Benchmark for LiCo6Ge6 (P6/mmm)

Lattice constant a: lab: 5.048 Å (diffraction) | calculated: PBEsol 4.971 Å; PBE 5.048 Å
Lattice constant c: lab: 7.729 Å (single crystal, X-ray diffraction) | calculated: PBE 7.666 Å; PBEsol 7.582 Å
Density: lab: 7.67 g/cm³ | calculated: r²SCAN 8.06 g/cm³; PBE 7.82 g/cm³; PBEsol 8.149 g/cm³
Volume: lab: 13.12 Å³/atom (diffraction) | calculated: MACE-MPA-0 (machine-learned potential) 13.02 Å³/atom; r²SCAN 12.61 Å³/atom; PBE 13.01 Å³/atom; PBEsol 12.48 Å³/atom